Computed values

Within DFT-r2SCAN, BaLu2O4 (Pnma) is found to have a BTE-calculated LTC along the a axis at room temperature using r2SCAN of 5.32 W/(m K), a lattice thermal conductivity along the b axis at room temperature (BTE, r2SCAN) of 10.96 W/(m K), a r2SCAN BTE lattice thermal conductivity along c at room temperature of 4.69 W/(m K), a MFP below which phonons contribute 50% of κ_lat at room temperature (r²SCAN, BTE) of 40.5 nm, an average LTC at room temperature excluding isotope scattering, from r2SCAN Boltzmann transport calculations of 7.01 W/(m K) and a Γ_4ph/Γ_total of heat-carrying phonons at room temperature (r2SCAN, BTE) of 4.5 %.

Li2GeO3 (lithium metagermanate) (Cmc2_1) was studied in DFT-r2SCAN, where its BTE-calculated LTC along the a axis at room temperature using r2SCAN equals 9.86 W/(m K), its lattice thermal conductivity along the b axis at room temperature (BTE, r2SCAN) equals 12.05 W/(m K), its r2SCAN BTE lattice thermal conductivity along c at room temperature equals 17.20 W/(m K), its MFP below which phonons contribute 50% of κ_lat at room temperature (r²SCAN, BTE) equals 50.0 nm, its average LTC at room temperature excluding isotope scattering, from r2SCAN Boltzmann transport calculations equals 13.37 W/(m K) and its Γ_4ph/Γ_total of heat-carrying phonons at room temperature (r2SCAN, BTE) equals 6.0 %.

Sb2TeSe2 (C2/m) was studied in r2SCAN+rVV10, where its BTE-calculated LTC along the a axis at room temperature using r2SCAN equals 0.53 W/(m K), its lattice thermal conductivity along the b axis at room temperature (BTE, r2SCAN) equals 1.48 W/(m K), its r2SCAN BTE lattice thermal conductivity along c at room temperature equals 0.84 W/(m K), its MFP below which phonons contribute 50% of κ_lat at room temperature (r²SCAN, BTE) equals 16.5 nm, its average LTC at room temperature excluding isotope scattering, from r2SCAN Boltzmann transport calculations equals 0.94 W/(m K) and its Γ_4ph/Γ_total of heat-carrying phonons at room temperature (r2SCAN, BTE) equals 8.4 %.

Within DFT-r2SCAN, Cu2HgSiTe3Se (Cm) is found to have a BTE-calculated LTC along the a axis at room temperature using r2SCAN of 1.74 W/(m K), a lattice thermal conductivity along the b axis at room temperature (BTE, r2SCAN) of 1.75 W/(m K), a r2SCAN BTE lattice thermal conductivity along c at room temperature of 1.52 W/(m K), a MFP below which phonons contribute 50% of κ_lat at room temperature (r²SCAN, BTE) of 70.7 nm, an average LTC at room temperature excluding isotope scattering, from r2SCAN Boltzmann transport calculations of 1.66 W/(m K) and a Γ_4ph/Γ_total of heat-carrying phonons at room temperature (r2SCAN, BTE) of 20.3 %.

Within DFT-r2SCAN, half-Heusler DyNiBi is found to have a BTE-calculated LTC along the a axis at room temperature using r2SCAN of 10.48 W/(m K), a lattice thermal conductivity along the b axis at room temperature (BTE, r2SCAN) of 10.48 W/(m K), a r2SCAN BTE lattice thermal conductivity along c at room temperature of 10.48 W/(m K), a MFP below which phonons contribute 50% of κ_lat at room temperature (r²SCAN, BTE) of 32.7 nm, an average LTC at room temperature excluding isotope scattering, from r2SCAN Boltzmann transport calculations of 10.58 W/(m K) and a Γ_4ph/Γ_total of heat-carrying phonons at room temperature (r2SCAN, BTE) of 7.2 %.

Within r2SCAN+rVV10, CuZn2GaTe4 (I-42m) is found to have a BTE-calculated LTC along the a axis at room temperature using r2SCAN of 13.11 W/(m K), a lattice thermal conductivity along the b axis at room temperature (BTE, r2SCAN) of 13.11 W/(m K), a r2SCAN BTE lattice thermal conductivity along c at room temperature of 12.98 W/(m K), a MFP below which phonons contribute 50% of κ_lat at room temperature (r²SCAN, BTE) of 188.6 nm, an average LTC at room temperature excluding isotope scattering, from r2SCAN Boltzmann transport calculations of 13.40 W/(m K) and a Γ_4ph/Γ_total of heat-carrying phonons at room temperature (r2SCAN, BTE) of 16.5 %.

ordered Ga0.2Al0.8Sb (Imm2) was studied in r2SCAN+rVV10, where its BTE-calculated LTC along the a axis at room temperature using r2SCAN equals 41.83 W/(m K), its lattice thermal conductivity along the b axis at room temperature (BTE, r2SCAN) equals 32.62 W/(m K), its r2SCAN BTE lattice thermal conductivity along c at room temperature equals 36.63 W/(m K), its MFP below which phonons contribute 50% of κ_lat at room temperature (r²SCAN, BTE) equals 757.1 nm, its average LTC at room temperature excluding isotope scattering, from r2SCAN Boltzmann transport calculations equals 37.75 W/(m K) and its Γ_4ph/Γ_total of heat-carrying phonons at room temperature (r2SCAN, BTE) equals 16.0 %.

ordered Mg0.5Hg0.25Cd0.25S (I-42m) was studied in DFT-r2SCAN, where its BTE-calculated LTC along the a axis at room temperature using r2SCAN equals 4.67 W/(m K), its lattice thermal conductivity along the b axis at room temperature (BTE, r2SCAN) equals 4.67 W/(m K), its r2SCAN BTE lattice thermal conductivity along c at room temperature equals 2.06 W/(m K), its MFP below which phonons contribute 50% of κ_lat at room temperature (r²SCAN, BTE) equals 16.4 nm, its average LTC at room temperature excluding isotope scattering, from r2SCAN Boltzmann transport calculations equals 3.87 W/(m K) and its Γ_4ph/Γ_total of heat-carrying phonons at room temperature (r2SCAN, BTE) equals 25.2 %.

Within DFT-r2SCAN, wurtzite-derived orthorhombic zinc tin nitride (Pna2_1) is found to have a BTE-calculated LTC along the a axis at room temperature using r2SCAN of 43.50 W/(m K), a lattice thermal conductivity along the b axis at room temperature (BTE, r2SCAN) of 43.67 W/(m K), a r2SCAN BTE lattice thermal conductivity along c at room temperature of 45.56 W/(m K), a MFP below which phonons contribute 50% of κ_lat at room temperature (r²SCAN, BTE) of 255.9 nm, an average LTC at room temperature excluding isotope scattering, from r2SCAN Boltzmann transport calculations of 51.69 W/(m K) and a Γ_4ph/Γ_total of heat-carrying phonons at room temperature (r2SCAN, BTE) of 5.7 %.

Within DFT-r2SCAN, MgCo2O4 (Fd-3m) is found to have a BTE-calculated LTC along the a axis at room temperature using r2SCAN of 63.96 W/(m K), a lattice thermal conductivity along the b axis at room temperature (BTE, r2SCAN) of 63.96 W/(m K), a r2SCAN BTE lattice thermal conductivity along c at room temperature of 63.96 W/(m K), a MFP below which phonons contribute 50% of κ_lat at room temperature (r²SCAN, BTE) of 205.4 nm, an average LTC at room temperature excluding isotope scattering, from r2SCAN Boltzmann transport calculations of 64.93 W/(m K) and a Γ_4ph/Γ_total of heat-carrying phonons at room temperature (r2SCAN, BTE) of 2.1 %.

Within DFT-r2SCAN, YSiH (Cmcm) (remark: without scattering by electrons; metallic, and in good metals electrons carry most of the heat; the lattice part leaves out scattering by electrons, so may be too high) is found to have a BTE-calculated LTC along the a axis at room temperature using r2SCAN of 16.38 W/(m K), a lattice thermal conductivity along the b axis at room temperature (BTE, r2SCAN) of 10.85 W/(m K), a r2SCAN BTE lattice thermal conductivity along c at room temperature of 21.48 W/(m K), an average LTC at room temperature excluding isotope scattering, from r2SCAN Boltzmann transport calculations of 16.35 W/(m K) and a lattice thermal conductivity along the most conductive direction at room temperature (BTE, r2SCAN) of 21.48 W/(m K).

Within DFT-r2SCAN, ZnRh2O4 (zinc rhodium oxide) (Fd-3m) is found to have a BTE-calculated LTC along the a axis at room temperature using r2SCAN of 52.38 W/(m K), a lattice thermal conductivity along the b axis at room temperature (BTE, r2SCAN) of 52.38 W/(m K), a r2SCAN BTE lattice thermal conductivity along c at room temperature of 52.38 W/(m K), a MFP below which phonons contribute 50% of κ_lat at room temperature (r²SCAN, BTE) of 177.1 nm, an average LTC at room temperature excluding isotope scattering, from r2SCAN Boltzmann transport calculations of 54.62 W/(m K) and a Γ_4ph/Γ_total of heat-carrying phonons (r2SCAN, 300 K) of 6.62 %.

Ag2CdSiS4 (I-42m) was studied in DFT-r2SCAN, where its BTE-calculated LTC along the a axis at room temperature using r2SCAN equals 0.66 W/(m K), its lattice thermal conductivity along the b axis at room temperature (BTE, r2SCAN) equals 0.66 W/(m K), its r2SCAN BTE lattice thermal conductivity along c at room temperature equals 0.49 W/(m K), its MFP below which phonons contribute 50% of κ_lat at room temperature (r²SCAN, BTE) equals 7.9 nm, its average LTC at room temperature excluding isotope scattering, from r2SCAN Boltzmann transport calculations equals 0.61 W/(m K) and its Γ_4ph/Γ_total of heat-carrying phonons at room temperature (r2SCAN, BTE) equals 32.9 %.

half-Heusler niobium iron antimonide was studied in DFT-r2SCAN, where its BTE-calculated LTC along the a axis at room temperature using r2SCAN equals 30.56 W/(m K), its lattice thermal conductivity along the b axis at room temperature (BTE, r2SCAN) equals 30.56 W/(m K), its r2SCAN BTE lattice thermal conductivity along c at room temperature equals 30.56 W/(m K), its MFP below which phonons contribute 50% of κ_lat at room temperature (r²SCAN, BTE) equals 53.6 nm, its average LTC at room temperature excluding isotope scattering, from r2SCAN Boltzmann transport calculations equals 30.86 W/(m K) and its Γ_4ph/Γ_total of heat-carrying phonons at room temperature (r2SCAN, BTE) equals 3.0 %. Measurements on it find a thermal conductivity of 17 W/(m K) (polycrystal, 295 K) and a thermal conductivity of 17.3 W/(m K) (polycrystal, 99% dense, 295 K, less the electrons' part, laser flash).

4H-silicon carbide (P6_3mc) was studied in DFT-r2SCAN, where its BTE-calculated LTC along the a axis at room temperature using r2SCAN equals 429.39 W/(m K), its lattice thermal conductivity along the b axis at room temperature (BTE, r2SCAN) equals 429.39 W/(m K), its r2SCAN BTE lattice thermal conductivity along c at room temperature equals 341.51 W/(m K), its MFP below which phonons contribute 50% of κ_lat at room temperature (r²SCAN, BTE) equals 725.4 nm, its average LTC at room temperature excluding isotope scattering, from r2SCAN Boltzmann transport calculations equals 451.23 W/(m K) and its Γ_4ph/Γ_total of heat-carrying phonons at room temperature (r2SCAN, BTE) equals 1.1 %. When it is measured, the thermal conductivity is 4.8 W/(cm K) (4H, single crystal, 5e+15 carriers per cm³, in the basal plane, 298 K, n-type, steady-state temperature difference) and the thermal conductivity is 345 W/(m K) (4H, single crystal, along c, 300 K, semi-insulating).

Within DFT-r2SCAN, Zn5OSe4 (I-4m2) is found to have a BTE-calculated LTC along the a axis at room temperature using r2SCAN of 6.77 W/(m K), a lattice thermal conductivity along the b axis at room temperature (BTE, r2SCAN) of 6.77 W/(m K), a r2SCAN BTE lattice thermal conductivity along c at room temperature of 4.46 W/(m K), a MFP below which phonons contribute 50% of κ_lat at room temperature (r²SCAN, BTE) of 69.1 nm, an average LTC at room temperature excluding isotope scattering, from r2SCAN Boltzmann transport calculations of 6.15 W/(m K) and a Γ_4ph/Γ_total of heat-carrying phonons at room temperature (r2SCAN, BTE) of 16.2 %.

Within DFT-r2SCAN, RuP4 (ruthenium tetraphosphide) (C222_1) is found to have a BTE-calculated LTC along the a axis at room temperature using r2SCAN of 31.70 W/(m K), a lattice thermal conductivity along the b axis at room temperature (BTE, r2SCAN) of 27.64 W/(m K), a r2SCAN BTE lattice thermal conductivity along c at room temperature of 23.18 W/(m K), a MFP below which phonons contribute 50% of κ_lat at room temperature (r²SCAN, BTE) of 97.2 nm, an average LTC at room temperature excluding isotope scattering, from r2SCAN Boltzmann transport calculations of 28.52 W/(m K) and a Γ_4ph/Γ_total of heat-carrying phonons at room temperature (r2SCAN, BTE) of 1.9 %.

CuBe2GaTe4 (I-42m) was studied in r2SCAN+rVV10, where its BTE-calculated LTC along the a axis at room temperature using r2SCAN equals 22.59 W/(m K), its lattice thermal conductivity along the b axis at room temperature (BTE, r2SCAN) equals 22.59 W/(m K), its r2SCAN BTE lattice thermal conductivity along c at room temperature equals 18.94 W/(m K), its MFP below which phonons contribute 50% of κ_lat at room temperature (r²SCAN, BTE) equals 161.6 nm, its average LTC at room temperature excluding isotope scattering, from r2SCAN Boltzmann transport calculations equals 22.73 W/(m K) and its four-phonon contribution to the total scattering rate of heat-carrying phonons at room temperature (dispersion-corrected r2SCAN) equals 11.2 %.

Mg2GaAsN4 (Pmn21) was studied in DFT-r2SCAN, where its BTE-calculated LTC along the a axis at room temperature using r2SCAN equals 66.56 W/(m K), its lattice thermal conductivity along the b axis at room temperature (BTE, r2SCAN) equals 45.75 W/(m K), its r2SCAN BTE lattice thermal conductivity along c at room temperature equals 66.19 W/(m K), its MFP below which phonons contribute 50% of κ_lat at room temperature (r²SCAN, BTE) equals 286.9 nm, its average LTC at room temperature excluding isotope scattering, from r2SCAN Boltzmann transport calculations equals 61.52 W/(m K) and its Γ_4ph/Γ_total of heat-carrying phonons at room temperature (r2SCAN, BTE) equals 2.1 %.

Cd2SiO5 (Imm2) was studied in DFT-r2SCAN, where its BTE-calculated LTC along the a axis at room temperature using r2SCAN equals 1.46 W/(m K), its lattice thermal conductivity along the b axis at room temperature (BTE, r2SCAN) equals 1.28 W/(m K), its r2SCAN BTE lattice thermal conductivity along c at room temperature equals 1.45 W/(m K), its MFP below which phonons contribute 50% of κ_lat at room temperature (r²SCAN, BTE) equals 35.2 nm, its average LTC at room temperature excluding isotope scattering, from r2SCAN Boltzmann transport calculations equals 1.40 W/(m K) and its Γ_4ph/Γ_total of heat-carrying phonons at room temperature (r2SCAN, BTE) equals 28.9 %.

CaCdSeS (P3m1) was studied in DFT-r2SCAN, where its BTE-calculated LTC along the a axis at room temperature using r2SCAN equals 4.30 W/(m K), its lattice thermal conductivity along the b axis at room temperature (BTE, r2SCAN) equals 4.30 W/(m K), its r2SCAN BTE lattice thermal conductivity along c at room temperature equals 2.62 W/(m K), its MFP below which phonons contribute 50% of κ_lat at room temperature (r²SCAN, BTE) equals 17.5 nm, its average LTC at room temperature excluding isotope scattering, from r2SCAN Boltzmann transport calculations equals 3.78 W/(m K) and its Γ_4ph/Γ_total of heat-carrying phonons at room temperature (r2SCAN, BTE) equals 13.3 %.

Within DFT-r2SCAN, double perovskite barium magnesium tungstate (Fm-3m) is found to have a BTE-calculated LTC along the a axis at room temperature using r2SCAN of 7.60 W/(m K), a lattice thermal conductivity along the b axis at room temperature (BTE, r2SCAN) of 7.60 W/(m K), a r2SCAN BTE lattice thermal conductivity along c at room temperature of 7.60 W/(m K), a MFP below which phonons contribute 50% of κ_lat at room temperature (r²SCAN, BTE) of 37.9 nm, an average LTC at room temperature excluding isotope scattering, from r2SCAN Boltzmann transport calculations of 7.68 W/(m K) and a Γ_4ph/Γ_total of heat-carrying phonons at room temperature (r2SCAN, BTE) of 6.4 %.

Within DFT-r2SCAN, Si2BP (I-42d) is found to have a BTE-calculated LTC along the a axis at room temperature using r2SCAN of 161.65 W/(m K), a lattice thermal conductivity along the b axis at room temperature (BTE, r2SCAN) of 161.65 W/(m K), a r2SCAN BTE lattice thermal conductivity along c at room temperature of 164.60 W/(m K), a MFP below which phonons contribute 50% of κ_lat at room temperature (r²SCAN, BTE) of 461.5 nm, an average LTC at room temperature excluding isotope scattering, from r2SCAN Boltzmann transport calculations of 173.37 W/(m K) and a Γ_4ph/Γ_total of heat-carrying phonons at room temperature (r2SCAN, BTE) of 4.0 %.

Within DFT-r2SCAN, CaTeO4 (Pbcn) is found to have a BTE-calculated LTC along the a axis at room temperature using r2SCAN of 4.95 W/(m K), a lattice thermal conductivity along the b axis at room temperature (BTE, r2SCAN) of 4.23 W/(m K), a r2SCAN BTE lattice thermal conductivity along c at room temperature of 7.73 W/(m K), a MFP below which phonons contribute 50% of κ_lat at room temperature (r²SCAN, BTE) of 52.6 nm, an average LTC at room temperature excluding isotope scattering, from r2SCAN Boltzmann transport calculations of 5.70 W/(m K) and a Γ_4ph/Γ_total of heat-carrying phonons at room temperature (r2SCAN, BTE) of 3.7 %.

Within DFT-r2SCAN, orthorhombic LaScO3 (Pnma) is found to have a BTE-calculated LTC along the a axis at room temperature using r2SCAN of 4.74 W/(m K), a lattice thermal conductivity along the b axis at room temperature (BTE, r2SCAN) of 5.22 W/(m K), a r2SCAN BTE lattice thermal conductivity along c at room temperature of 5.53 W/(m K), a MFP below which phonons contribute 50% of κ_lat at room temperature (r²SCAN, BTE) of 72.5 nm, an average LTC at room temperature excluding isotope scattering, from r2SCAN Boltzmann transport calculations of 5.17 W/(m K) and a Γ_4ph/Γ_total of heat-carrying phonons at room temperature (r2SCAN, BTE) of 7.5 %.

OsGe (P2_13) was studied in DFT-r2SCAN, where its BTE-calculated LTC along the a axis at room temperature using r2SCAN equals 9.04 W/(m K), its lattice thermal conductivity along the b axis at room temperature (BTE, r2SCAN) equals 9.04 W/(m K), its r2SCAN BTE lattice thermal conductivity along c at room temperature equals 9.04 W/(m K), its MFP below which phonons contribute 50% of κ_lat at room temperature (r²SCAN, BTE) equals 43.4 nm, its average LTC at room temperature excluding isotope scattering, from r2SCAN Boltzmann transport calculations equals 9.19 W/(m K) and its Γ_4ph/Γ_total of heat-carrying phonons at room temperature (r2SCAN, BTE) equals 4.6 %.

Sr2ScSbO6 (P21/c) was studied in DFT-r2SCAN, where its BTE-calculated LTC along the a axis at room temperature using r2SCAN equals 3.26 W/(m K), its lattice thermal conductivity along the b axis at room temperature (BTE, r2SCAN) equals 3.79 W/(m K), its r2SCAN BTE lattice thermal conductivity along c at room temperature equals 3.24 W/(m K), its MFP below which phonons contribute 50% of κ_lat at room temperature (r²SCAN, BTE) equals 16.8 nm, its average LTC at room temperature excluding isotope scattering, from r2SCAN Boltzmann transport calculations equals 3.41 W/(m K) and its Γ_4ph/Γ_total of heat-carrying phonons at room temperature (r2SCAN, BTE) equals 13.1 %.

Within r2SCAN+rVV10, Cs2Cu2ZrS4 (C222) is found to have a BTE-calculated LTC along the a axis at room temperature using r2SCAN of 1.61 W/(m K), a lattice thermal conductivity along the b axis at room temperature (BTE, r2SCAN) of 1.10 W/(m K), a r2SCAN BTE lattice thermal conductivity along c at room temperature of 1.58 W/(m K), a MFP below which phonons contribute 50% of κ_lat at room temperature (r²SCAN, BTE) of 17.2 nm, an average LTC at room temperature excluding isotope scattering, from r2SCAN Boltzmann transport calculations of 1.44 W/(m K) and a Γ_4ph/Γ_total of heat-carrying phonons at room temperature (r2SCAN, BTE) of 12.1 %.

SrBe3O4 (P-62c) was studied in DFT-r2SCAN, where its BTE-calculated LTC along the a axis at room temperature using r2SCAN equals 9.45 W/(m K), its lattice thermal conductivity along the b axis at room temperature (BTE, r2SCAN) equals 9.45 W/(m K), its r2SCAN BTE lattice thermal conductivity along c at room temperature equals 9.04 W/(m K), its MFP below which phonons contribute 50% of κ_lat at room temperature (r²SCAN, BTE) equals 10.4 nm, its average LTC at room temperature excluding isotope scattering, from r2SCAN Boltzmann transport calculations equals 9.34 W/(m K) and its Γ_4ph/Γ_total of heat-carrying phonons at room temperature (r2SCAN, BTE) equals 7.2 %.

pyrochlore cadmium pyrotantalate was studied in DFT-r2SCAN, where its BTE-calculated LTC along the a axis at room temperature using r2SCAN equals 2.14 W/(m K), its lattice thermal conductivity along the b axis at room temperature (BTE, r2SCAN) equals 2.14 W/(m K), its r2SCAN BTE lattice thermal conductivity along c at room temperature equals 2.14 W/(m K), its MFP below which phonons contribute 50% of κ_lat at room temperature (r²SCAN, BTE) equals 2.7 nm, its average LTC at room temperature excluding isotope scattering, from r2SCAN Boltzmann transport calculations equals 2.15 W/(m K) and its Γ_4ph/Γ_total of heat-carrying phonons at room temperature (r2SCAN, BTE) equals 27.4 %.

Within r2SCAN+rVV10, Ca3Si2P4 (P21/c) is found to have a BTE-calculated LTC along the a axis at room temperature using r2SCAN of 6.72 W/(m K), a lattice thermal conductivity along the b axis at room temperature (BTE, r2SCAN) of 6.10 W/(m K), a r2SCAN BTE lattice thermal conductivity along c at room temperature of 7.78 W/(m K), a MFP below which phonons contribute 50% of κ_lat at room temperature (r²SCAN, BTE) of 53.0 nm, an average LTC at room temperature excluding isotope scattering, from r2SCAN Boltzmann transport calculations of 6.89 W/(m K) and a Γ_4ph/Γ_total of heat-carrying phonons at room temperature (r2SCAN, BTE) of 4.3 %.

wolframite indium tantalate was studied in DFT-r2SCAN, where its BTE-calculated LTC along the a axis at room temperature using r2SCAN equals 12.71 W/(m K), its lattice thermal conductivity along the b axis at room temperature (BTE, r2SCAN) equals 9.54 W/(m K), its r2SCAN BTE lattice thermal conductivity along c at room temperature equals 15.99 W/(m K), its MFP below which phonons contribute 50% of κ_lat at room temperature (r²SCAN, BTE) equals 48.9 nm, its average LTC at room temperature excluding isotope scattering, from r2SCAN Boltzmann transport calculations equals 12.76 W/(m K) and its Γ_4ph/Γ_total of heat-carrying phonons at room temperature (r2SCAN, BTE) equals 4.0 %.